Within rigid-ion Morse (force field), SrSc2SnO6 (R32) (under 12 GPa pressure) is found to have an atomic volume of 12.0 Å3/atom.
Within SevenNet-0 (machine-learned potential), PtPd2NiSi4 (Pm) (under biaxial strain of +2% in the (010) plane) is found to have an atomic volume of 14.5 Å3/atom.
FeZn13 (C2/m) was studied in GGA-PBEsol, where its atomic volume equals 13.8 Å3/atom. In the lab, FeZn13 (C2/m) shows a volume of 14.66 Å³/atom (293 K, diffraction).
Within PBE+D3(BJ), NbWS2Se2 (Pm) (+1.5% uniaxial deformation along [010], cell otherwise fixed) is found to have a D(E) averaged from about 0.4 eV below to about 0.4 eV above E_F of 0.375 states/eV per atom, a strain-induced change in total energy of 2.310 meV atom⁻¹ and a σ (uniaxial, tension positive) of 2.732 GPa.
Within r²SCAN, D03 Fe3Ga (Fm-3m) (remark: doubtful) is found to have an atomic volume of 12.1 Å3/atom. Experimentally, Fe3Ga (Pm-3m) has a volume of 12.45 Å³/atom (diffraction).
V3WO8 (P1) (same cell size and shape as Hf3WO8) was studied in HSE03, where its highest spin magnetic moment among all atomic sites equals 1.488 μ_B.
Within PBE+D3(BJ), Mo2SSe2Te (Cm) is found to have an atomic volume of 20.1 Å3/atom.
Within GGA-PBEsol, a sheet of MnBi2Te4 (+3% biaxial strain in its plane) is found to have a mean distance to the closest neighbouring atom of 2.986 angstrom, an out-of-plane distance between the outermost atoms of 10.42 angstrom, a distance from tellurium to the closest atom in its first coordination shell of 2.917 angstrom and a distance from Te to its farthest first-shell neighbor of 3.037 angstrom.
BaCd2P2 (P-3m1) (under biaxial strain of -0.5% in the (11-20) plane) was studied in GGA-PBE, where its ε_⊥ (normal to the (11-20) plane) equals 0.288 %.
ω-titanium (under biaxial strain of +2% in the (10-10) plane) was studied in PET-OMAD-S (machine-learned potential) (remark: without LO-TO splitting), where its highest optical phonon frequency at Γ equals 198 cm^-1.
Within r²SCAN, defect chalcopyrite ZnGa2S4 (I-4) (+1% uniaxial strain along [100], other dimensions held) is found to have a harmonic average of the effective mass of holes over crystal directions of 0.495 m_0, a strain-induced change in total energy of 0.386 meV atom⁻¹ and a σ (uniaxial, tension positive) of 0.758 GPa.
Sr2TiRuO6 (P4/mmm) (under biaxial strain of +2.4% in the (001) plane) was studied in GGA-PBEsol, where its calculated band gap equals 0.00 eV.
Within vdW-DF-cx, Pt2Al3 (P-3m1) (remark: doubtful: it includes the strain energy of another functional's geometry) is found to have a formation enthalpy of -0.95 eV atom⁻¹. When it is measured, the formation enthalpy is -475 kJ/mol (quoted from the de Boer and Pretorius compilations).
platinum diantimonide (PtSb2) (Pa-3) (same cell size and shape as AuSb2) was studied in LDA, where its D(E) averaged from about 0.4 eV below to about 0.4 eV above E_F equals 0.242 states/eV per atom.
Pt4Bi7Sb (R3) (under biaxial strain of -0.8% in the (0001) plane) was studied in GGA-PBEsol, where its atomic volume equals 24.8 Å3/atom.
Within LAK, VWO5 (Pmn21) (-1.2% biaxial strain in the (001) plane) is found to have a magnetic moment of 0.14 μB per atom.
NaGdSSe (R3m) (under biaxial strain of -3% in the (0001) plane) was studied in GGA-PBEsol, where its highest spin magnetic moment among all atomic sites equals 6.776 μ_B, its strain-induced change in total energy equals 14.93 meV atom⁻¹ and its mean in-plane stress (negative in compression) equals -3.371 GPa.
Within SevenNet-l3i5 (machine-learned potential), Al3SbAs2O12 (C2) is found to have a softest optical mode frequency at q = 0 (negative if unstable) of 42.15 cm^-1.
Within GFN1-xTB (tight binding), Pb6SeTe5 (P-3m1) (+2% uniaxial strain along [11-20]) is found to have an atomic volume of 29.6 Å3/atom.
Ga3N2As (P3m1) (under biaxial strain of +1% in the (0001) plane) was studied in GGA-PBEsol, where its D(E) averaged from about 0.2 eV below to about 0.2 eV above E_F equals 0.124 states/eV per atom, its strain-induced change in total energy equals 1.638 meV atom⁻¹ and its mean in-plane stress (negative in compression) equals 2.266 GPa.
Within r2SCAN+rVV10, L12 Mg3In is found to have a D(E) averaged from about 0.2 eV below to about 0.2 eV above E_F of 0.366 states/eV per atom and a Fermi-surface average of v_F of 10.86 10⁵ m/s.
In5Ga2Sb7 (R3m) was studied in GGA-PBEsol, where its formation enthalpy equals -0.07 eV atom⁻¹.
V2S3O10 (C2/c) was studied in PBE+U, where its unit cell dimension a equals 12.81 angstrom, its unit-cell edge length b equals 8.164 angstrom, its lattice constant c equals 7.498 angstrom and its lattice angle β of the conventional cell equals 105.8 degrees.
ZnSO4 (F-43m) (at 1.5 GPa) was studied in WC, where its calculated band gap equals 4.84 eV.